Relaxed structures from a DFT study of interstitial Ag in RuSi (P213)

They can include metastable forms and reference structures, such as a clean host or a free molecule. Learned potentials proposed many of the starting structures, and made any amorphous part.

A periodic cell (AgRu36Si36, charge +1), relaxed in r2SCAN with forces of up to 0.10 eV/Å left:
73
Lattice="0 -4.7051 -9.4102 -9.4102 0 4.7051 -4.7051 9.4102 0" pbc="T T T"
Ru -5.261 2.869 -7.627
Si -2.844 -2.802 -7.455
Si -5.038 -4.387 -6.733
Si -5.149 0.388 -6.67
Si -5.143 5.085 -6.672
Ru -7.559 -0.509 -6.56
Ru -2.938 -0.559 -6.468
Ru -7.57 4.138 -6.533
Ru -6.287 -3.092 -5.423
Ru -1.792 -2.934 -5.253
Ru -11.207 1.828 -5.263
Ru -6.449 1.889 -5.282
Si -4.241 -1.994 -5.107
Si -8.998 2.835 -5.11
Si -4.267 2.771 -5.074
Si -1.921 -0.44 -4.279
Si -11.336 4.25 -4.333
Si -6.59 4.267 -4.293
Ru -8.856 -4.263 -4.181
Ag -7.898 -1.745 -4.184
Si -6.397 -0.105 -4.233
Ru -8.904 0.669 -4.157
Si -11.404 -0.29 -4.143
Ru -4.121 0.535 -4.14
Ru -8.783 5.202 -4.142
Ru -4.146 5.236 -4.124
Ru -5.278 -1.898 -2.917
Ru -10.119 -1.843 -2.869
Ru -9.996 2.916 -2.892
Ru -5.242 2.869 -2.865
Ru -5.263 7.586 -2.919
Si -12.192 1.924 -2.751
Si -2.788 1.931 -2.791
Si -7.463 6.597 -2.773
Si -7.466 1.931 -2.739
Si -7.478 -3.073 -2.466
Si -5.132 0.334 -1.911
Si -9.821 0.378 -1.919
Si -9.779 5.098 -1.929
Si -5.076 5.08 -1.916
Ru -2.927 -0.626 -1.821
Ru -12.318 4.094 -1.759
Ru -7.581 4.113 -1.788
Ru -7.594 -0.576 -1.737
Ru -2.819 4.154 -1.748
Ru -1.881 1.665 -0.62
Ru -11.203 1.757 -0.555
Ru -6.476 6.465 -0.58
Ru -6.495 1.762 -0.549
Si -8.981 2.735 -0.455
Si -4.279 2.731 -0.454
Ru -11.166 6.437 -0.46
Si -9.011 -1.963 -0.408
Si -8.974 7.433 -0.433
Si -4.291 7.484 -0.427
Si -6.644 -0.431 0.442
Si -11.361 4.25 0.444
Si -6.615 4.267 0.41
Si -6.628 8.919 0.384
Ru -4.142 0.502 0.51
Ru -8.809 5.248 0.529
Ru -8.851 0.554 0.565
Ru -4.149 5.264 0.55
Ru -9.958 2.89 1.735
Ru -5.231 2.879 1.735
Ru -9.933 7.572 1.785
Si -7.461 1.939 1.934
Si -12.171 6.614 1.936
Si -7.436 6.619 1.913
Si -9.794 5.249 2.677
Si -9.789 0.371 2.784
Ru -12.302 8.804 2.859
Si -9.711 3.244 4.002

A periodic cell (AgRu36Si36, charge -1), relaxed in r2SCAN with forces of up to 0.11 eV/Å left:
73
Lattice="0 -4.7051 -9.4102 -9.4102 0 4.7051 -4.7051 9.4102 0" pbc="T T T"
Ru -5.241 2.914 -7.677
Si -2.838 -2.781 -7.469
Si -5.035 -4.389 -6.733
Si -5.145 0.398 -6.675
Si -5.162 5.122 -6.715
Ru -7.568 4.161 -6.56
Ru -2.93 -0.554 -6.477
Ru -7.51 -0.542 -6.541
Ru -6.304 -3.104 -5.448
Si -9.443 -1.825 -5.406
Ru -1.803 -2.918 -5.256
Ru -11.198 1.815 -5.263
Ru -6.415 1.956 -5.316
Si -4.259 -1.979 -5.111
Si -8.99 2.843 -5.12
Si -4.245 2.805 -5.081
Ru -8.854 -4.172 -4.25
Si -11.347 -0.361 -4.262
Si -1.909 -0.426 -4.301
Si -11.344 4.262 -4.333
Si -6.591 4.281 -4.32
Si -6.367 0.036 -4.183
Ru -8.882 0.689 -4.16
Ru -4.164 5.269 -4.153
Ag -7.731 -1.666 -4.056
Ru -4.098 0.555 -4.146
Ru -8.782 5.21 -4.143
Ru -10.098 -1.851 -2.899
Ru -5.236 -1.872 -2.894
Ru -9.992 2.939 -2.897
Ru -5.256 2.886 -2.874
Ru -5.268 7.598 -2.92
Si -12.183 1.935 -2.775
Si -2.806 1.973 -2.803
Si -7.471 6.617 -2.772
Si -7.485 1.954 -2.724
Si -7.583 -3.035 -2.355
Si -9.822 0.385 -1.949
Si -5.12 0.354 -1.89
Si -9.779 5.132 -1.933
Si -5.105 5.102 -1.944
Ru -2.916 -0.607 -1.809
Ru -12.318 4.124 -1.78
Ru -7.591 4.133 -1.783
Ru -2.885 4.184 -1.787
Ru -7.572 -0.516 -1.69
Ru -1.94 1.72 -0.627
Ru -11.202 1.776 -0.581
Ru -6.476 6.472 -0.576
Ru -6.496 1.797 -0.535
Si -4.283 2.746 -0.457
Si -9.034 -1.912 -0.408
Si -8.993 2.76 -0.435
Ru -11.152 6.435 -0.433
Si -8.965 7.427 -0.425
Si -4.278 7.473 -0.449
Si -6.605 4.275 0.419
Si -6.642 8.954 0.379
Si -6.634 -0.411 0.474
Ru -4.159 0.5 0.513
Si -11.38 4.266 0.45
Ru -8.855 0.57 0.582
Ru -8.795 5.247 0.563
Ru -4.126 5.267 0.552
Ru -9.991 2.912 1.747
Ru -5.203 2.886 1.736
Ru -9.929 7.564 1.801
Si -7.431 1.941 1.908
Si -12.16 6.604 1.942
Si -7.42 6.634 1.902
Si -9.81 0.376 2.789
Si -9.75 5.159 2.777
Ru -12.304 8.796 2.856

A periodic cell (AgRu36Si36, atomic moments summing to 1 μB), relaxed in r2SCAN:
73
Lattice="0 -4.7051 -9.4102 -9.4102 0 4.7051 -4.7051 9.4102 0" pbc="T T T"
Ru -5.244 2.912 -7.668
Si -2.837 -2.778 -7.468
Si -5.035 -4.385 -6.729
Si -5.135 0.401 -6.677
Si -5.161 5.114 -6.706
Ru -7.567 4.161 -6.551
Ru -2.926 -0.552 -6.478
Ru -7.534 -0.534 -6.534
Ru -6.311 -3.097 -5.445
Si -9.44 -1.82 -5.403
Ru -1.8 -2.918 -5.261
Ru -11.198 1.811 -5.266
Ru -6.423 1.936 -5.323
Si -4.261 -1.974 -5.112
Si -8.994 2.841 -5.124
Si -4.25 2.802 -5.085
Si -11.349 -0.361 -4.263
Si -1.908 -0.425 -4.297
Si -11.344 4.262 -4.334
Si -6.593 4.285 -4.313
Ru -8.859 -4.174 -4.237
Si -6.361 0.027 -4.176
Ru -8.871 0.687 -4.158
Ru -4.159 5.263 -4.154
Ag -7.73 -1.67 -4.051
Ru -4.096 0.555 -4.149
Ru -8.786 5.215 -4.15
Ru -5.237 -1.874 -2.891
Ru -10.094 -1.841 -2.897
Ru -9.992 2.935 -2.901
Ru -5.259 2.885 -2.882
Ru -5.269 7.594 -2.92
Si -12.177 1.927 -2.776
Si -2.802 1.968 -2.803
Si -7.473 6.617 -2.773
Si -7.486 1.958 -2.724
Si -7.584 -3.042 -2.355
Si -9.822 0.389 -1.946
Si -5.117 0.357 -1.89
Si -9.782 5.128 -1.939
Si -5.102 5.101 -1.943
Ru -2.916 -0.604 -1.811
Ru -12.316 4.116 -1.786
Ru -7.59 4.137 -1.788
Ru -2.881 4.175 -1.79
Ru -7.575 -0.526 -1.686
Ru -1.928 1.719 -0.626
Ru -11.198 1.781 -0.573
Ru -6.476 6.475 -0.577
Ru -6.495 1.797 -0.539
Si -4.285 2.752 -0.454
Si -9.032 -1.917 -0.403
Si -8.987 2.762 -0.439
Ru -11.149 6.436 -0.436
Si -8.963 7.43 -0.423
Si -4.28 7.475 -0.445
Si -11.374 4.263 0.446
Si -6.608 4.281 0.417
Si -6.641 8.952 0.379
Si -6.632 -0.408 0.476
Ru -4.154 0.509 0.516
Ru -4.125 5.268 0.548
Ru -8.857 0.572 0.578
Ru -8.8 5.247 0.561
Ru -9.977 2.907 1.745
Ru -5.211 2.894 1.738
Ru -9.928 7.568 1.8
Si -7.436 1.944 1.907
Si -12.161 6.607 1.939
Si -7.429 6.639 1.898
Si -9.812 0.373 2.781
Si -9.766 5.161 2.766
Ru -12.306 8.798 2.859

A periodic cell (AgRu36Si36, charge +1), relaxed in r2SCAN with forces of up to 0.14 eV/Å left:
73
Lattice="0 -4.7051 -9.4102 -9.4102 0 4.7051 -4.7051 9.4102 0" pbc="T T T"
Si -2.054 -0.432 -8.932
Ru -5.287 2.928 -7.65
Si -2.832 -2.777 -7.458
Si -5.133 -4.373 -6.624
Si -5.124 0.41 -6.637
Si -5.143 5.083 -6.626
Ru -7.631 -0.593 -6.454
Ru -2.928 -0.555 -6.469
Ru -7.639 4.103 -6.503
Ru -6.431 -2.965 -5.279
Ru -1.831 -2.978 -5.284
Ru -6.511 1.762 -5.284
Ru -11.203 1.74 -5.215
Si -4.262 -1.971 -5.111
Si -4.301 2.735 -5.136
Si -9.018 2.755 -5.112
Si -9.272 -1.637 -4.946
Si -1.939 -0.49 -4.264
Si -6.639 -0.43 -4.282
Si -11.35 4.245 -4.261
Si -6.652 4.247 -4.312
Ru -4.15 5.166 -4.215
Ru -8.863 -4.083 -4.124
Ru -4.155 0.522 -4.146
Ru -8.853 0.565 -4.116
Ru -8.85 5.215 -4.136
Ru -5.236 7.367 -2.988
Ru -5.321 -1.866 -2.943
Ru -9.974 2.869 -2.886
Ru -5.277 2.881 -2.941
Ru -10.005 -1.767 -2.798
Si -12.188 1.912 -2.76
Si -7.475 1.955 -2.802
Si -7.501 6.625 -2.78
Si -7.492 -2.797 -2.733
Si -2.822 1.921 -2.719
Ag -0.828 0.217 -2.014
Si -5.219 0.354 -1.999
Si -5.156 5.095 -1.981
Si -9.805 0.415 -1.877
Si -9.838 5.09 -1.948
Ru -7.599 -0.585 -1.784
Ru -3.143 -0.627 -1.755
Ru -12.321 4.109 -1.829
Ru -7.619 4.136 -1.803
Ru -2.954 4.164 -1.807
Ru -6.478 1.795 -0.646
Ru -11.211 6.435 -0.554
Ru -6.55 6.502 -0.558
Ru -11.221 1.758 -0.53
Si -9.079 2.793 -0.462
Si -4.346 7.457 -0.458
Si -8.994 -2.009 -0.438
Ru -1.965 1.904 -0.384
Si -4.277 2.738 -0.415
Si -9.048 7.392 -0.367
Si -6.56 4.364 0.342
Si -6.612 -0.443 0.408
Si -11.376 4.238 0.391
Si -6.718 9.005 0.407
Ru -8.757 0.575 0.507
Ru -4.234 0.5 0.607
Ru -8.848 5.195 0.579
Ru -4.191 5.28 0.56
Si -7.403 2.301 1.419
Ru -10.003 2.907 1.834
Ru -5.247 2.914 1.772
Ru -9.993 7.52 1.819
Si -12.2 6.535 1.935
Si -7.486 6.631 1.924
Si -9.858 5.123 2.769
Ru -12.258 8.732 2.935
Si -8.457 1.445 3.122

A periodic cell (AgRu36Si36, atomic moments summing to 1 μB), relaxed in r2SCAN:
73
Lattice="0 -4.7051 -9.4102 -9.4102 0 4.7051 -4.7051 9.4102 0" pbc="T T T"
Ru -5.255 2.873 -7.633
Si -2.847 -2.806 -7.455
Si -5.038 -4.389 -6.736
Si -5.156 0.387 -6.672
Si -5.148 5.093 -6.681
Ru -7.543 -0.52 -6.563
Ru -2.942 -0.561 -6.47
Ru -7.572 4.138 -6.538
Ru -6.281 -3.095 -5.423
Ru -11.211 1.832 -5.264
Ru -6.44 1.902 -5.279
Ru -1.8 -2.938 -5.246
Si -4.24 -1.996 -5.104
Si -8.996 2.838 -5.109
Si -4.262 2.773 -5.072
Si -1.921 -0.441 -4.285
Si -11.336 4.251 -4.335
Si -6.59 4.261 -4.298
Ru -8.851 -4.263 -4.186
Ag -7.894 -1.739 -4.178
Si -6.398 -0.096 -4.237
Ru -8.912 0.676 -4.164
Si -11.398 -0.287 -4.145
Ru -4.12 0.535 -4.139
Ru -8.781 5.199 -4.136
Ru -4.151 5.24 -4.124
Ru -10.128 -1.853 -2.874
Ru -5.279 -1.895 -2.917
Ru -9.996 2.92 -2.891
Ru -5.239 2.87 -2.861
Ru -5.261 7.592 -2.919
Si -12.198 1.931 -2.754
Si -2.791 1.934 -2.792
Si -7.458 6.597 -2.773
Si -7.462 1.925 -2.742
Si -7.484 -3.066 -2.456
Si -5.134 0.332 -1.91
Si -9.819 0.374 -1.927
Si -9.775 5.101 -1.924
Si -5.079 5.081 -1.917
Ru -2.928 -0.63 -1.82
Ru -12.321 4.1 -1.756
Ru -7.579 4.11 -1.787
Ru -7.59 -0.569 -1.734
Ru -2.824 4.158 -1.747
Ru -1.892 1.664 -0.623
Ru -11.204 1.755 -0.563
Ru -6.475 6.463 -0.579
Ru -6.493 1.764 -0.548
Si -8.983 2.735 -0.454
Si -4.278 2.725 -0.455
Ru -11.167 6.432 -0.454
Si -9.018 -1.958 -0.414
Si -8.975 7.429 -0.433
Si -4.288 7.483 -0.429
Si -6.645 -0.432 0.442
Si -11.368 4.252 0.448
Si -6.611 4.263 0.41
Si -6.631 8.919 0.385
Ru -4.148 0.494 0.508
Ru -8.804 5.248 0.531
Ru -8.851 0.555 0.566
Ru -4.148 5.262 0.552
Ru -9.968 2.894 1.735
Ru -5.223 2.873 1.734
Ru -9.936 7.57 1.787
Si -7.455 1.936 1.935
Si -12.173 6.615 1.939
Si -7.428 6.615 1.915
Si -9.779 5.247 2.692
Si -9.786 0.375 2.79
Ru -12.302 8.806 2.856
Si -9.709 3.23 4.004

A periodic cell (AgRu36Si36, atomic moments summing to 1 μB), relaxed in r2SCAN with forces of up to 0.17 eV/Å left:
73
Lattice="0 -4.7051 -9.4102 -9.4102 0 4.7051 -4.7051 9.4102 0" pbc="T T T"
Ru -5.243 2.951 -7.622
Si -2.779 -2.725 -7.447
Si -5.109 0.439 -6.688
Si -5.155 5.162 -6.652
Si -5.08 -4.29 -6.627
Ru -7.607 -0.569 -6.612
Ru -2.914 -0.496 -6.469
Ru -7.583 4.134 -6.464
Ru -6.513 -2.89 -5.321
Ru -1.813 -2.885 -5.262
Ru -6.472 1.778 -5.348
Ru -11.238 1.854 -5.315
Si -9.053 -1.88 -5.168
Si -4.282 -1.91 -5.133
Si -9.005 2.784 -5.083
Si -4.266 2.822 -5.147
Si -6.708 -0.642 -4.496
Si -11.427 4.371 -4.389
Si -11.322 -0.353 -4.319
Si -1.938 -0.334 -4.269
Ru -8.885 0.494 -4.281
Ru -8.874 -4.088 -4.193
Si -6.68 4.341 -4.24
Ru -8.886 5.313 -4.206
Ru -4.131 5.359 -4.157
Ru -4.191 0.58 -4.087
Si -6.419 1.17 -3.136
Ru -5.178 3.038 -2.964
Ru -10.207 3.072 -3.01
Ru -10.012 -1.817 -2.925
Ru -5.26 -1.812 -2.936
Ru -5.276 7.651 -2.937
Si -7.48 -2.789 -2.762
Si -12.269 2.017 -2.771
Si -2.804 2.018 -2.784
Si -7.454 6.645 -2.779
Ag -8.257 1.899 -2.133
Si -9.827 5.184 -1.978
Si -9.963 0.281 -1.925
Si -5.117 5.22 -1.947
Ru -7.555 -0.618 -1.796
Ru -2.848 -0.55 -1.796
Ru -12.378 4.245 -1.798
Ru -2.906 4.231 -1.799
Ru -7.567 4.378 -1.811
Si -4.981 0.213 -1.651
Ru -1.815 1.834 -0.592
Ru -11.238 1.887 -0.578
Ru -11.165 6.529 -0.564
Ru -6.309 1.805 -0.493
Ru -6.471 6.576 -0.523
Si -9.035 -1.893 -0.429
Si -4.193 2.815 -0.388
Si -8.943 7.479 -0.377
Si -4.272 7.511 -0.435
Si -9.067 3.027 -0.276
Si -6.673 -0.388 0.436
Si -6.603 4.326 0.381
Si -11.38 4.36 0.409
Si -6.584 9.035 0.403
Ru -8.891 0.651 0.513
Ru -4.067 0.553 0.608
Ru -8.854 5.312 0.572
Ru -4.127 5.295 0.553
Si -7.42 1.95 1.844
Ru -5.204 2.932 1.795
Ru -10.024 2.97 1.813
Ru -9.97 7.661 1.796
Si -12.177 6.708 1.905
Si -7.464 6.696 1.887
Si -9.839 0.464 2.72
Si -9.834 5.165 2.782
Ru -12.343 8.916 2.849

A periodic cell (AgRu36Si36, charge +1), relaxed in r2SCAN with forces of up to 0.13 eV/Å left:
73
Lattice="0 -4.7051 -9.4102 -9.4102 0 4.7051 -4.7051 9.4102 0" pbc="T T T"
Ru -5.295 2.989 -7.657
Si -2.749 -2.845 -7.494
Ru -5.063 -2.037 -7.498
Si -5.106 5.147 -6.653
Si -5.136 -4.322 -6.63
Ru -7.611 -0.666 -6.493
Ru -2.786 -0.592 -6.495
Si -4.967 0.109 -6.428
Ru -7.628 4.173 -6.408
Ru -6.466 1.714 -5.362
Ru -6.529 -2.969 -5.252
Ru -1.785 -2.933 -5.273
Ru -11.246 1.76 -5.279
Si -9.024 -1.974 -5.151
Si -4.243 -2.029 -5.157
Si -9.009 2.724 -5.151
Si -4.301 2.75 -5.166
Si -6.67 -0.454 -4.31
Si -11.371 -0.434 -4.297
Si -1.878 -0.398 -4.314
Si -11.361 4.254 -4.322
Si -6.637 4.273 -4.269
Ru -8.855 -4.163 -4.192
Ru -8.842 0.532 -4.205
Ru -4.117 0.533 -4.21
Ru -8.897 5.248 -4.171
Ru -4.15 5.215 -4.166
Ru -9.977 -1.839 -2.965
Ru -5.267 -1.816 -2.982
Ru -5.258 2.842 -2.97
Ru -9.993 2.865 -2.966
Ru -5.237 7.599 -2.972
Si -7.445 6.613 -2.862
Si -7.486 -2.786 -2.833
Si -12.18 1.928 -2.776
Si -7.472 1.908 -2.811
Si -2.774 1.986 -2.847
Si -9.816 0.395 -1.992
Si -5.075 0.374 -2.035
Ru -7.657 4.16 -1.989
Si -5.182 5.046 -1.952
Si -9.871 5.055 -1.97
Ru -2.873 -0.565 -1.931
Ru -7.639 -0.61 -1.85
Ru -12.332 4.132 -1.833
Ru -2.965 4.141 -1.771
Si -9.177 7.504 -0.684
Ru -6.433 1.59 -0.645
Ru -11.184 1.796 -0.593
Ru -1.8 1.814 -0.642
Ru -11.259 6.472 -0.62
Ru -6.495 6.596 -0.639
Si -8.998 -1.974 -0.455
Si -8.958 2.803 -0.457
Si -4.287 2.679 -0.405
Si -4.26 7.45 -0.445
Si -1.727 -0.347 0.154
Ag -6.611 3.951 0.272
Si -6.697 -0.503 0.37
Si -11.355 4.288 0.375
Ru -4.043 0.349 0.484
Ru -8.836 0.578 0.496
Ru -8.901 5.379 0.527
Ru -4.178 5.271 0.653
Si -7.881 7.515 1.252
Ru -9.979 2.949 1.746
Si -6.575 5.752 1.663
Ru -10.105 7.586 1.816
Si -7.402 1.878 1.895
Si -12.279 6.604 1.954
Si -9.81 0.438 2.67
Si -9.789 5.129 2.748
Ru -12.346 8.853 2.892

A periodic cell (AgRu36Si36, charge +1), relaxed in r2SCAN with forces of up to 0.30 eV/Å left:
73
Lattice="0 -4.7051 -9.4102 -9.4102 0 4.7051 -4.7051 9.4102 0" pbc="T T T"
Ru -5.237 2.907 -7.695
Si -2.746 -2.775 -7.489
Si -5.066 5.296 -6.768
Si -5.058 -4.316 -6.628
Ru -2.872 -0.582 -6.572
Si -5.062 0.392 -6.642
Ru -7.623 -0.615 -6.547
Ru -7.486 4.172 -6.452
Si -5.094 3.335 -5.438
Ru -6.463 -2.925 -5.301
Ru -1.782 -2.848 -5.278
Ru -6.569 1.662 -5.337
Ru -11.186 1.768 -5.276
Si -8.967 -1.954 -5.158
Si -8.969 2.743 -5.179
Si -4.279 -1.903 -5.147
Si -6.621 -0.488 -4.335
Si -11.345 -0.423 -4.294
Si -1.912 -0.439 -4.348
Ag -3.249 2.957 -4.268
Si -11.308 4.286 -4.31
Ru -8.799 -4.138 -4.205
Ru -4.134 0.44 -4.19
Ru -8.836 0.517 -4.214
Ru -8.847 5.285 -4.168
Ru -4.184 5.397 -4.17
Si -6.696 4.471 -4.114
Ru -9.925 2.889 -2.99
Ru -9.923 -1.814 -2.94
Ru -5.248 -1.821 -2.93
Ru -5.411 2.88 -2.88
Ru -5.278 7.64 -2.904
Si -7.421 -2.773 -2.806
Si -7.541 1.917 -2.764
Si -12.157 1.952 -2.776
Si -7.484 6.661 -2.76
Si -2.742 1.666 -2.519
Si -9.735 0.343 -2.046
Si -5.128 0.401 -1.983
Si -9.849 5.108 -1.982
Ru -12.248 4.224 -1.89
Si -5.104 5.104 -1.933
Ru -2.899 -0.585 -1.769
Ru -7.56 -0.55 -1.842
Ru -2.892 4.128 -1.774
Ru -7.634 4.165 -1.779
Ru -10.976 1.639 -0.717
Ru -6.485 1.787 -0.561
Ru -6.49 6.478 -0.569
Ru -11.142 6.605 -0.584
Ru -1.749 1.755 -0.489
Si -4.263 7.455 -0.478
Si -8.982 -1.846 -0.414
Si -8.926 2.728 -0.413
Si -4.292 2.753 -0.422
Si -8.959 7.491 -0.383
Si -6.573 -0.424 0.398
Si -6.618 4.281 0.413
Si -11.102 4.575 0.422
Si -6.641 8.977 0.427
Ru -4.134 5.275 0.542
Ru -8.765 0.517 0.554
Ru -4.129 0.547 0.577
Ru -8.82 5.256 0.55
Ru -9.981 2.829 1.765
Ru -5.245 2.902 1.772
Ru -9.926 7.589 1.83
Si -7.442 1.906 1.917
Si -12.147 6.65 1.945
Si -7.476 6.645 1.9
Si -9.764 0.408 2.764
Si -9.828 5.054 2.768
Ru -12.267 8.832 2.902

A periodic cell (AgRu80Si80, charge +1), relaxed in r2SCAN with forces of up to 0.18 eV/Å left:
161
Lattice="4.7051 9.4102 9.4102 9.4102 -4.7051 9.4102 4.7051 9.4102 -9.4102" pbc="T T T"
Ru 6.492 8.862 -6.51
Si 5.124 7.501 -5.127
Si 7.459 8.995 -4.295
Si 7.464 13.69 -4.283
Ru 5.275 5.296 -4.156
Ru 5.254 9.973 -4.145
Ru 4.13 7.624 -2.914
Ru 8.829 7.625 -2.912
Ru 8.825 12.307 -2.901
Si 6.629 6.668 -2.77
Si 6.622 11.349 -2.765
Si 8.883 5.127 -1.962
Si 4.306 5.151 -1.932
Si 8.963 9.833 -1.945
Si 8.985 14.516 -1.95
Ru 6.488 4.164 -1.783
Ru 6.474 8.859 -1.789
Ru 11.154 8.898 -1.794
Ru 3.013 1.786 -0.565
Ru 7.587 6.516 -0.557
Ru 7.594 11.204 -0.561
Si 5.176 2.767 -0.391
Ru 12.154 6.651 -0.387
Si 5.113 7.472 -0.41
Si 9.799 7.473 -0.394
Si 9.804 12.186 -0.426
Si 7.468 4.3 0.429
Si 12.107 4.329 0.399
Si 7.45 9 0.415
Si 7.456 13.71 0.401
Si 2.775 4.302 0.45
Si 12.076 9.01 0.478
Ru 9.965 14.704 0.546
Ru 0.564 0.665 0.591
Ru 9.89 5.246 0.619
Ru 5.257 5.261 0.572
Ru 5.251 9.972 0.569
Ru 9.933 9.992 0.569
Ru 8.843 17.092 1.747
Ru 4.15 2.896 1.794
Ru 8.828 2.883 1.809
Ru 4.141 7.617 1.79
Ru 8.814 7.617 1.794
Ru 8.852 12.363 1.76
Si 6.63 6.633 1.944
Ru 13.523 7.681 1.918
Si 6.642 11.375 1.885
Si 11.331 11.366 1.939
Si 11.347 16.066 1.925
Si 6.639 1.911 1.96
Si 1.95 1.95 1.971
Si 11.289 6.649 1.967
Si 8.997 9.799 2.748
Si 9.003 14.569 2.73
Si 4.291 0.4 2.784
Si 4.3 5.092 2.769
Si 8.969 5.087 2.799
Si 13.679 5.142 2.793
Si 13.716 9.868 2.818
Ru 6.503 4.114 2.909
Ru 11.18 4.146 2.917
Ru 6.5 8.845 2.914
Ru 11.166 8.85 2.946
Ru 11.197 13.582 2.903
Ru 7.658 11.229 4.042
Ru 12.337 1.842 4.104
Ru 7.608 6.48 4.146
Ru 12.292 11.203 4.141
Ru 12.321 15.917 4.137
Ru 2.911 1.784 4.152
Ru 7.629 1.766 4.165
Ru 12.289 6.491 4.17
Si 5.115 2.759 4.298
Si 9.825 2.754 4.298
Si 5.145 7.417 4.261
Si 9.804 7.453 4.296
Si 14.515 7.476 4.305
Si 9.861 12.175 4.255
Si 14.513 12.175 4.298
Si 7.58 13.816 5.032
Si 7.436 -0.415 5.138
Si 7.483 4.258 5.111
Si 12.161 4.288 5.121
Si 7.512 8.995 5.101
Si 12.157 8.998 5.134
Si 12.167 13.713 5.104
Ru 5.276 5.177 5.225
Ru 5.371 10.009 5.229
Ru 10.01 0.546 5.281
Ru 5.251 0.565 5.265
Ru 9.96 5.245 5.277
Ru 9.947 9.964 5.278
Ru 14.668 9.976 5.271
Ru 14.677 14.667 5.282
Si 6.725 11.758 6.108
Ru 4.196 7.404 6.434
Ru 8.837 -1.746 6.537
Ru 8.848 2.894 6.511
Ru 8.849 7.586 6.499
Ru 13.54 7.619 6.497
Ru 13.483 12.315 6.473
Ru 8.892 12.371 6.457
Si 6.645 6.562 6.632
Si 11.337 6.634 6.648
Si 11.319 11.347 6.647
Si 16.04 11.347 6.645
Si 6.604 -2.754 6.702
Si 6.631 1.925 6.662
Si 11.348 1.942 6.659
Si 8.976 0.468 7.468
Si 8.996 5.1 7.477
Si 13.686 5.121 7.471
Si 9.009 9.793 7.476
Si 13.683 9.824 7.467
Ru 6.487 4.126 7.618
Ru 11.194 4.138 7.633
Ru 6.579 8.752 7.649
Ru 11.193 8.838 7.627
Ru 15.881 8.844 7.622
Ru 11.199 -0.568 7.669
Ru 15.673 13.504 7.66
Si 5.687 10.877 7.826
Ru 12.296 11.188 8.85
Ru 7.609 1.794 8.883
Ru 12.319 1.788 8.86
Ru 7.647 6.457 8.857
Ru 12.317 6.491 8.851
Si 5.081 7.466 8.942
Ru 16.988 11.19 8.858
Si 9.807 2.792 9.015
Si 9.828 7.458 9.007
Si 14.51 7.47 8.995
Si 14.465 12.13 9.038
Si 9.555 -1.61 9.168
Si 7.454 4.284 9.833
Si 12.178 4.293 9.836
Si 12.17 8.978 9.829
Si 7.49 8.986 9.855
Ru 9.958 0.603 10.001
Ru 9.984 5.261 9.996
Ru 9.981 9.948 9.998
Ru 14.649 9.949 9.978
Ru 8.84 2.926 11.22
Ru 8.851 7.608 11.213
Ru 13.543 7.606 11.211
Si 16.05 11.374 11.307
Si 11.357 1.953 11.369
Si 11.351 6.625 11.377
Si 9.001 5.123 12.193
Si 13.71 5.103 12.199
Si 13.695 9.818 12.18
Ru 11.208 -0.565 12.335
Ru 11.199 8.83 12.345
Ru 15.911 8.867 12.307
Ru 11.204 4.14 12.354
Ru 12.338 1.756 13.532
Ru 12.332 6.476 13.583
Si 14.462 7.515 13.644
Si 9.821 7.463 13.717
Si 12.187 4.236 14.563
Ag 13.294 4.951 16.825

A periodic cell (AgRu36Si36, atomic moments summing to 1 μB), relaxed in r2SCAN with forces of up to 0.10 eV/Å left:
73
Lattice="0 -4.7051 -9.4102 -9.4102 0 4.7051 -4.7051 9.4102 0" pbc="T T T"
Ru -5.212 2.897 -7.684
Si -2.73 -2.794 -7.513
Si -2.856 1.927 -7.474
Si -5.041 0.298 -6.737
Si -5.115 5.107 -6.698
Si -5.047 -4.289 -6.635
Ru -7.591 -0.634 -6.56
Ru -2.872 -0.573 -6.554
Ru -7.535 4.122 -6.481
Ru -6.332 1.618 -5.495
Si -9.304 2.784 -5.375
Ru -6.471 -2.925 -5.281
Ru -1.732 -2.815 -5.321
Ru -11.317 1.759 -5.336
Si -8.976 -1.959 -5.164
Si -4.28 -1.92 -5.125
Si -4.269 2.722 -5.13
Si -11.326 -0.451 -4.348
Si -6.641 -0.43 -4.331
Si -1.914 -0.432 -4.315
Ru -8.892 0.484 -4.253
Si -11.331 4.303 -4.316
Si -6.367 4.606 -4.272
Ru -8.816 -4.16 -4.188
Ru -4.108 0.492 -4.174
Ru -8.829 5.318 -4.155
Ru -4.104 5.28 -4.158
Ag -7.663 2.854 -3.856
Ru -9.959 -1.842 -2.972
Ru -5.281 -1.805 -2.92
Ru -10.107 2.836 -2.878
Ru -5.153 2.865 -2.907
Ru -5.251 7.618 -2.917
Si -7.46 -2.811 -2.792
Si -2.79 1.912 -2.779
Si -7.454 6.638 -2.753
Si -9.978 0.321 -2.018
Si -5.093 0.413 -1.986
Si -7.995 1.655 -2.024
Si -9.817 5.094 -1.961
Si -5.107 5.074 -1.916
Ru -7.612 -0.611 -1.816
Ru -2.895 -0.578 -1.816
Ru -2.886 4.126 -1.814
Ru -12.334 4.152 -1.783
Ru -7.552 4.186 -1.651
Ru -11.253 1.775 -0.551
Ru -1.772 1.756 -0.591
Ru -11.185 6.485 -0.576
Ru -6.482 6.516 -0.556
Ru -6.374 1.71 -0.481
Si -4.271 7.465 -0.469
Si -8.958 -1.917 -0.41
Si -4.22 2.715 -0.44
Si -9.149 2.925 -0.365
Si -8.983 7.467 -0.444
Si -6.642 -0.45 0.419
Si -11.346 4.293 0.418
Si -6.591 8.972 0.38
Ru -8.846 0.606 0.467
Si -6.603 4.304 0.481
Ru -4.14 5.214 0.508
Ru -4.067 0.51 0.573
Ru -8.859 5.271 0.576
Ru -5.209 2.837 1.783
Ru -9.981 2.881 1.796
Ru -9.962 7.604 1.756
Si -7.434 1.887 1.916
Si -7.427 6.647 1.866
Si -12.196 6.676 1.89
Si -9.801 0.417 2.712
Si -9.813 5.068 2.787
Ru -12.293 8.887 2.865
